Calculated properties

* intermetallic Pt5PdCu4 [P4/mmm]: PBEsol modulus of rigidity (Hill average) 67.49 GPa, aggregate Young's modulus Y (VRH) 184.5 GPa, elastic constant C11 356.9 GPa, elastic constant C12 156.9 GPa, elastic constant C13 203.5 GPa, elastic constant C33 254.9 GPa
* SrCaMg8Ge6 [I4/mmm]: PET-OMAD-S (machine-learned potential) modulus of rigidity (Hill average) 27.70 GPa, aggregate Young's modulus Y (VRH) 69.67 GPa, maximum phonon frequency at Γ (simulation cell) 296.7 cm-1, mixing energy relative to SrMg4Ge3 and CaMg4Ge3 in the P4/mmm structure 0.683 meV/atom, Poisson's ratio νH in the Hill approximation 0.257, speed of sound (longitudinal, polycrystalline) 4.871 km s⁻¹
* YLuBiSbO8 [C2]: SevenNet-0 (machine-learned potential) modulus of rigidity (Hill average) 58.84 GPa, aggregate Young's modulus Y (VRH) 153.4 GPa, maximum phonon frequency at Γ (simulation cell) 636.2 cm-1, mixing energy relative to YLuBi2O8 and YLuSb2O8 in the C2 structure 13.71 meV/atom, Poisson's ratio νH in the Hill approximation 0.303, speed of sound (longitudinal, polycrystalline) 5.212 km s⁻¹
* intermetallic BaZn2InSn [P4/nmm]: PET-OMAD-S (machine-learned potential) modulus of rigidity (Hill average) 14.88 GPa, aggregate Young's modulus Y (VRH) 40.35 GPa, elastic constant C11 76.68 GPa, elastic constant C12 24.25 GPa, elastic constant C13 35.41 GPa, elastic constant C33 77.34 GPa
* In2Ga4Te3S3 [Cm]: MACE-MPA-0+D3(BJ) (machine-learned potential) modulus of rigidity (Hill average) 14.85 GPa, aggregate Young's modulus Y (VRH) 37.63 GPa, Poisson's ratio νH in the Hill approximation 0.267
* Ba5Se2S2Te [Immm]: MACE-MPA-0 (machine-learned potential) modulus of rigidity (Hill average) 22.57 GPa, aggregate Young's modulus Y (VRH) 56.67 GPa, maximum phonon frequency at Γ (simulation cell) 199.0 cm-1, mixing energy relative to Ba5Se4Te and Ba5S4Te in the Immm structure 9.075 meV/atom, Poisson's ratio νH in the Hill approximation 0.256, speed of sound (longitudinal, polycrystalline) 3.850 km s⁻¹
* Li2AgAsSe2S2 [Fmm2]: PET-MAD-S 1.6 (machine-learned potential) modulus of rigidity (Hill average) 13.67 GPa, aggregate Young's modulus Y (VRH) 36.41 GPa, maximum phonon frequency at Γ (simulation cell) 421.9 cm-1, mixing energy relative to Li2AgAsS4 and Li2AgAsSe4 in the I-42m structure 3.400 meV/atom, Poisson's ratio νH in the Hill approximation 0.332, speed of sound (longitudinal, polycrystalline) 3.742 km s⁻¹
* intermetallic NiCu2Sn4 [C2/m]: PET-OMat-S (machine-learned potential) modulus of rigidity (Hill average) 29.87 GPa, aggregate Young's modulus Y (VRH) 79.55 GPa, Poisson's ratio νH in the Hill approximation 0.332, speed of sound (longitudinal, polycrystalline) 3.835 km s⁻¹, transverse acoustic velocity vT in polycrystalline form 1.924 km s⁻¹, θD^el 239.0 K
* Ba2Cu3O5 (barium copper oxide) [Immm]: MACE-MPA-0 (machine-learned potential) modulus of rigidity (Hill average) 34.65 GPa, aggregate Young's modulus Y (VRH) 89.40 GPa, Poisson's ratio νH in the Hill approximation 0.290, speed of sound (longitudinal, polycrystalline) 4.322 km s⁻¹, transverse acoustic velocity vT in polycrystalline form 2.350 km s⁻¹, θD^el 320.6 K
* intermetallic Pd2AgAuZn [Cmcm]: PET-OMAD-S (machine-learned potential) modulus of rigidity (Hill average) 48.94 GPa, aggregate Young's modulus Y (VRH) 132.8 GPa, maximum phonon frequency at Γ (simulation cell) 224.6 cm-1, mixing energy relative to Pd2Au2Zn and Pd2Ag2Zn in the I4/mmm structure -13.64 meV/atom, Poisson's ratio νH in the Hill approximation 0.356, speed of sound (longitudinal, polycrystalline) 4.131 km s⁻¹
* Cs3KRb2S6 (cesium potassium rubidium sulfide) [Imm2]: MACE-MPA-0 (machine-learned potential) modulus of rigidity (Hill average) 5.35 GPa, aggregate Young's modulus Y (VRH) 14.30 GPa, maximum phonon frequency at Γ (simulation cell) 486.1 cm-1, mixing energy relative to CsRbS2 and CsKS2 in the Imm2 structure -0.154 meV/atom, Poisson's ratio νH in the Hill approximation 0.336, speed of sound (longitudinal, polycrystalline) 2.817 km s⁻¹
* Ag2Cu5 [R-3m]: MACE-MPA-0 (machine-learned potential) modulus of rigidity (Hill average) 37.04 GPa, aggregate Young's modulus Y (VRH) 100.2 GPa, elastic constant C11 183.8 GPa, elastic constant C12 92.74 GPa, elastic constant C13 71.55 GPa, elastic constant C33 180.3 GPa
* MgHf2O5 (magnesium hafnium oxide) [Cmcm]: MACE-MPA-0 (machine-learned potential) modulus of rigidity (Hill average) 63.01 GPa, aggregate Young's modulus Y (VRH) 163.3 GPa, Poisson's ratio νH in the Hill approximation 0.296, speed of sound (longitudinal, polycrystalline) 5.549 km s⁻¹, transverse acoustic velocity vT in polycrystalline form 2.988 km s⁻¹, θD^el 416.4 K
* intermetallic Li6LaCeBi4 [C2/m]: MACE-MPA-0 (machine-learned potential) modulus of rigidity (Hill average) 27.45 GPa, aggregate Young's modulus Y (VRH) 66.74 GPa, maximum phonon frequency at Γ (simulation cell) 364.3 cm-1, mixing energy relative to Li3CeBi2 and Li3LaBi2 in the P-3m1 structure 1.148 meV/atom, Poisson's ratio νH in the Hill approximation 0.216, speed of sound (longitudinal, polycrystalline) 3.383 km s⁻¹
* Cd2HgS2Se [Imm2]: Stillinger-Weber (force field) modulus of rigidity (Hill average) 32.00 GPa, aggregate Young's modulus Y (VRH) 81.35 GPa, Poisson's ratio νH in the Hill approximation 0.271, speed of sound (longitudinal, polycrystalline) 4.093 km s⁻¹, transverse acoustic velocity vT in polycrystalline form 2.294 km s⁻¹, θD^el 257.0 K
* intermetallic ScAu8Ga2 [P-1]: MACE-MPA-0 (machine-learned potential) modulus of rigidity (Hill average) 15.75 GPa, aggregate Young's modulus Y (VRH) 45.14 GPa, Poisson's ratio νH in the Hill approximation 0.433, speed of sound (longitudinal, polycrystalline) 3.005 km s⁻¹, transverse acoustic velocity vT in polycrystalline form 1.030 km s⁻¹, θD^el 133.3 K
* Ti6Sn2O (titanium tin oxide) [Fm-3m]: SevenNet-l3i5 (machine-learned potential) (remark: doubtful: the cell is unstable against strain in DFT) modulus of rigidity (Hill average) 38.50 GPa, aggregate Young's modulus Y (VRH) 104.8 GPa, elastic constant C11 162.3 GPa, elastic constant C12 106.3 GPa, elastic constant C44 47.70 GPa, Poisson's ratio νH in the Hill approximation 0.360
* zirconium(IV) oxide [Pbcn]: SevenNet-l3i5 (machine-learned potential) modulus of rigidity (Hill average) 56.76 GPa, aggregate Young's modulus Y (VRH) 150.0 GPa, Poisson's ratio νH in the Hill approximation 0.322, speed of sound (longitudinal, polycrystalline) 6.400 km s⁻¹, transverse acoustic velocity vT in polycrystalline form 3.281 km s⁻¹, θD^el 466.1 K; vs measured: ZrO2 (monoclinic, P21/c): shear modulus 96.3 GPa (polycrystal, 298 K); ZrO2 (phase not stated): Young's modulus 210 GPa (approximate), Poisson's ratio 0.31 (298 K), longitudinal speed of sound 7020 m/s (ceramic, sample density 5.70 g/cm3), transverse speed of sound 3660 m/s (ceramic, sample density 5.70 g/cm3)
* wurtzite indium monoantimonide: PET-OMAD-S+D3(BJ) (machine-learned potential) modulus of rigidity (Hill average) 18.07 GPa, aggregate Young's modulus Y (VRH) 47.43 GPa, elastic constant C11 67.40 GPa, elastic constant C12 32.37 GPa, elastic constant C13 25.53 GPa, elastic constant C33 77.15 GPa; vs measured: InSb (F-43m): shear modulus 22.1 GPa (isotropic average of measured elastic constants); InSb (zincblende, F-43m): Young's modulus 61.9 GPa (isotropic polycrystal average)
* ZrCo4Ge6 [I-42m]: SevenNet-l3i5 (machine-learned potential) modulus of rigidity (Hill average) 37.22 GPa, aggregate Young's modulus Y (VRH) 101.2 GPa, elastic constant C11 170.5 GPa, elastic constant C12 86.33 GPa, elastic constant C13 93.16 GPa, elastic constant C33 206.4 GPa
* La3CeCo2Ni2N2 [Fmmm]: SevenNet-l3i5 (machine-learned potential) modulus of rigidity (Hill average) 27.89 GPa, aggregate Young's modulus Y (VRH) 75.73 GPa, maximum phonon frequency at Γ (simulation cell) 681.1 cm-1, Poisson's ratio νH in the Hill approximation 0.357, speed of sound (longitudinal, polycrystalline) 4.152 km s⁻¹, transverse acoustic velocity vT in polycrystalline form 1.955 km s⁻¹
* In2AlGa5Te4S4 [Cm]: PET-OMAD-S+D3(BJ) (machine-learned potential) modulus of rigidity (Hill average) 19.28 GPa, aggregate Young's modulus Y (VRH) 49.28 GPa, maximum phonon frequency at Γ (simulation cell) 366.5 cm-1, mixing energy relative to InGa3Te2S2 and InAl3Te2S2 in the P3m1 structure -13.99 meV/atom, Poisson's ratio νH in the Hill approximation 0.278
* Hf3Co4Si4 [Immm]: MACE-MPA-0 (machine-learned potential) modulus of rigidity (Hill average) 109.1 GPa, aggregate Young's modulus Y (VRH) 276.8 GPa, Poisson's ratio νH in the Hill approximation 0.269, speed of sound (longitudinal, polycrystalline) 6.012 km s⁻¹, transverse acoustic velocity vT in polycrystalline form 3.381 km s⁻¹, θD^el 465.0 K
* Mg6Ga2N (magnesium gallium nitride) [Fm-3m]: PET-OMAD-S (machine-learned potential) modulus of rigidity (Hill average) 31.50 GPa, aggregate Young's modulus Y (VRH) 79.27 GPa, elastic constant C11 85.68 GPa, elastic constant C12 39.06 GPa, elastic constant C44 38.55 GPa, Poisson's ratio νH in the Hill approximation 0.258